Simulation summary

We ran G0W0@r2SCAN on tetragonal MoGe2 and found that its τe at 2 eV (G₀W₀) is 16.2 fs, its hot-electron inelastic mean free path at 2 eV calculated with G0W0 is 8.2 nm, its hot-electron inelastic mean free path at 5 eV calculated with G0W0 is 2.2 nm, its G0W0 hole lifetime at 2 eV is 15.8 fs and its inelastic mean free path (IMFP) of 2 eV holes from G₀W₀ is 5.6 nm.
We ran r2SCAN+U on Ag2TiO3 [P63cm] and found that its E_f is -1.8 eV per atom.
Experiment gives BiVO4 (C2/c) a thermal conductivity of 1.74 W/(m K) (polycrystal, 96% dense, 295 K, laser flash diffusivity with DSC heat capacity). When BiVO4 [Pbcn] (temperature: 300) is calculated with Boltzmann equation in PET-MAD, on a structure that the potential relaxed and DFT didn't, the mean lattice thermal conductivity κL at 300 K (BTE, machine learning potential) is 1.40 W/m·K, the lattice contribution to the thermal conductivity at 300 K, maximum over all directions (Boltzmann transport, machine-learnt potential) is 1.73 W/m·K, the κL along the lowest-κ direction at 300 K (MLIP, BTE) is 0.89 W/m·K, the κL anisotropy (max/min) at 300 K from the phonon BTE with an ML potential is 1.94, the directionally averaged lattice thermal conductivity κL of the isotopically pure crystal at 300 K from the phonon BTE with an ML potential is 1.40 W/m·K and the average fractional linewidth Γ/ω at T = 300 K from the phonon BTE with an ML potential is 5.49 %.
We ran r²SCAN on the (113) surface plane of LuZrCdTl5 [P4/mmm] and found that its specific surface energy is 0.7 J/m^2.
We ran r2SCAN+U on Nb6V3O11 [P-3m1] and found that its shear modulus is 125 GPa and its Young's modulus (Y) is 313 GPa.
As measured, SnO (P4/nmm) has a cohesive energy of 837.1 kJ/mol (enthalpy of atomisation at 298.15 K). As measured, SnO (tP4, P4/nmm) has a density of 6.45 g/cm³. We ran r²SCAN on SnO [P63mc] and found that its ρ_calc is 5.15 g/cm^3, its energy relative to the most stable decomposition products is 427 meV atom⁻¹ and its cohesive energy (E_coh) is 4.03 eV per atom.
When NOF3 [P-3m1] is calculated with r2SCAN+rVV10, the average volume per atom is 14 Å^3/atom.
When ZnAl2SnP4 [I-42m] is calculated with HSE, the theoretical direct band gap is 2.28 eV and the theoretical band gap including spin-orbit coupling is 1.98 eV.
We ran r2SCAN+rVV10 on the (311) surface plane of TlTe [Fm-3m] and found that its specific surface energy is 0.4 J/m^2.
When NaY3Se4 [I4/mmm] is calculated with r2SCAN, with independent particles, the k_film(248 nm) is 1.36 and the refractive index n of the film at 248 nm is 2.79.
We ran r2SCAN+rVV10 on the (116) surface plane of InAl2Sb3 [P-4m2] and found that its specific surface energy is 0.7 J/m^2.
When LaBi5O9 [Cm] is calculated with r2SCAN+rVV10, the net magnetization is 0.0 μB/atom.
When FePdSe [P4/nmm] is calculated with r²SCAN, the average volume per atom is 20 Å^3/atom.
When Cu3Be2B6O14 [P-43m] is calculated with r2SCAN+U, with HSE06's ε∞, the maximum zone-center phonon frequency with LO-TO splitting is 1363 cm⁻¹ and the spectral width with ε′ < 0 between 770 and 1250 cm⁻¹ is 120 cm⁻¹.
We ran r2SCAN, for the best-conducting or the mean polarisation on Na4PdAu3 [Im-3m] (remark: above a zero of ε1 at 0.86 eV that is too damped to count) and found that its energy of the first plasmon for the polarisation of highest conductivity or averaged over polarisations is 7.12 eV.
When VO [Cmcm] is calculated with HSE, the phonon mean free path at which the normalized cumulative κL reaches 0.5 (BTE with HSE06, T = 300 K) is 48.7 nm and the proportion of heat-carrying phonon scattering due to 4-phonon interactions at 300 K (Peierls-Boltzmann equation, HSE06 hybrid functional) is 4.0 %.
When Cu5V2O8 [P-1] (temperature: 300) is calculated with Boltzmann equation in r2SCAN+U, the average frequency-normalised phonon broadening at 300 K from r2SCAN+U Boltzmann transport calculations is 7.34 % and the wave-like tunneling fraction of the lattice thermal conductivity at 300 K from the Boltzmann transport equation with r2SCAN+U is 33.51 %.
We ran r²SCAN on Hf2ZrN4 [Cmcm] and found that its lattice thermal conductivity along the a axis at 300 K from the Boltzmann transport equation with r2SCAN is 19.88 W/m·K, its BTE-calculated b-direction phonon thermal conductivity κph at 300 K in r2SCAN is 9.94 W/m·K, its c-axis lattice thermal conductivity at 300 K from the Boltzmann transport equation with r2SCAN is 8.42 W/m·K, its phonon mean-free-path at a normalised accumulated thermal conductivity of 0.5 at 300 K (Peierls–Boltzmann equation, r²SCAN) is 18.7 nm, its r2SCAN-BTE orientationally averaged lattice thermal conductivity at 300 K in the isotopically pure limit is 12.90 W/m·K and its four-phonon contribution to the total scattering rate of heat-carrying phonons at 300 K (BTE, r2SCAN) is 10.2 %.
When the (101) surface plane of YSiF [P4/nmm] is calculated with r²SCAN, the specific surface energy is 0.6 J/m^2.
We ran r2SCAN+rVV10 on Mo3Sb [Pm-3n] and found that its E_f is 0.1 eV per atom.
As measured, CdSnAs2 (I-42d) has a formation enthalpy of -60.7 kJ/mol. When chalcopyrite CdSnAs2 [I-42d] is calculated with HSE, the E_f is -0.2 eV per atom.
When ThV(BO3)2 [R-3] is calculated with r2SCAN+U, the average volume per atom is 11 Å^3/atom.
When TaMo [P4/nmm] is calculated with r2SCAN, from the Fermi surface, the ⟨ωp⟩ is 7.43 eV.
We ran MPB, on r2SCAN+rVV10 with the gap of HSE06 on Pt5Hf4GeS20 [C2/m] and found that its minimum center-to-center spacing of two waveguides at a wavelength of 1310 nm is 910 nm.